Computed values

PW91 run on PtSSe, sheet finished: calculated minimum direct energy gap = 1.652 eV
HSE06@PBE run on trigonal MgZn5Se3Te3 in No. 156, [11-20], [0001] shear strain component = +3.38% finished: calculated minimum direct energy gap = 1.534 eV
HSEsol run on Cu2WS2Se2, 2D sheet, under an in-plane biaxial strain of +0.8% finished: calculated minimum direct energy gap = 2.620 eV
HSEsol run on orthorhombic La2Cl3I3 in No. 38, +1.5% [100] uniaxial strain finished: calculated minimum direct energy gap = 2.748 eV
HSEsol run on InGaS2, 2D sheet, in the InGaSe2 lattice finished: calculated minimum direct energy gap = 1.847 eV
GFN1-xTB (tight binding) run on W2MoS3Se3, 2D sheet, +1.2% in-plane uniaxial strain perpendicular to the shortest lattice vector finished: calculated minimum direct energy gap = 1.788 eV
HSE06+D3(BJ) run on monoclinic TiSiN2O in No. 9, +2.4% (001) biaxial strain finished: calculated minimum direct energy gap = 3.657 eV
HSE06@PBE run on monoclinic Cd6SSe5 in No. 8 finished: calculated minimum direct energy gap = 1.376 eV
MS2 run on AlN finished: calculated minimum direct energy gap = 4.732 eV [measured: band gap 6.2 eV (wurtzite, 300 K, direct)]
DFT-LDA run on monoclinic HfZr3S8 in No. 6 finished: calculated minimum direct energy gap = 0.963 eV
hybrid DFT (HSE06) run on W2MoSi6 in C222, +1.2% biaxial strain in the (100) plane finished: calculated minimum direct energy gap = 1.001 eV
DFT (r2SCAN) run on WN2 in P-6m2, -1% uniaxial strain along [1-100] finished: calculated minimum direct energy gap = 1.541 eV
HSE06@PBE run on trigonal Ga2TeSe in No. 156, -2.4% (0001) biaxial strain finished: calculated minimum direct energy gap = 1.222 eV [measured: GaTe0.5Se0.5 (alloy, monoclinic, C2/m): band gap 1.8 eV (nanostructure, photoluminescence)]
DFT (PBEsol) run on InGaO3 in R3c, +1.6% biaxial strain in the (11-20) plane, other dimensions held finished: calculated minimum direct energy gap = 1.497 eV [measured: unstrained InGaO3 (β-Ga2O3 type, C2/m): band gap 3.3 eV (approximate)]
PBE0 run on CuGaW2O8 in P2 finished: calculated minimum direct energy gap = 2.258 eV
MS2 run on rhombohedral BiSbSe3 in No. 160 (remark: doubtful: the gap is so narrow that the bands may be crossed or inverted) finished: calculated minimum direct energy gap = 0.027 eV
hybrid DFT (HSE06) run on rhombohedral CrGeO3 in No. 148 finished: calculated minimum direct energy gap = 1.982 eV, max. atomic spin moment ms = 2.839 μ_B
hybrid DFT (HSE06) run on cubic LiAg3Cl4 in No. 215, -3% (001) biaxial strain finished: calculated minimum direct energy gap = 3.405 eV
hybrid DFT (HSE06) run on ScGa2N3 in Imm2 finished: calculated minimum direct energy gap = 3.836 eV
HSE06@PBE run on In4GaAlP6 in Pm, +3% uniaxial strain along [100] finished: calculated minimum direct energy gap = 1.343 eV
PBEsol0 run on tetragonal HgIn2Te4 in No. 82 finished: calculated minimum direct energy gap = 1.725 eV [measured: band gap 0.86 eV]
PBE0@PBE run on wurtzite SnC, -0.75% (0001) biaxial strain finished: calculated minimum direct energy gap = 2.196 eV
DFT (PBEsol) run on monoclinic Mg2SnGeO6 in No. 8, -0.5% (100) biaxial strain finished: calculated minimum direct energy gap = 0.589 eV
GFN1-xTB (tight binding) run on monoclinic Si8CGe7 in No. 5 finished: calculated minimum direct energy gap = 0.311 eV